At the HSE06 level, B3 BeSe (shear strain of +3% between the [001] and [110] directions) shows a calculated band gap of 3.40 eV. In the lab, unstrained BeSe (F-43m) shows a band gap of 4.0 eV. At the LDA level, orthorhombic TaTiSi$_{2}$ (tantalum titanium silicide) (Pmn2$_{1}$, #31) (fixed ZrTiSi$_{2}$ cell) shows a calculated band gap of 0.00 eV. According to r2SCAN, cubic YCrF$_{6}$ (yttrium chromium fluoride) (Fm$\bar{3}$m, #225) (fixed YTiF$_{6}$ cell) has a mean distance to the nearest neighbour of 1.966 Å and a mean distance from the Cr site to its 6 nearest neighbours of 1.932 Å. At the r2SCAN level, GaN (gallium nitride) ((10$\bar{1}$0)-plane biaxial strain: -1%) shows a volume of 11.3 Å³ per atom. Experimentally, unstrained GaN (P63mc) has a volume of 11.52 Å³/atom (diffraction).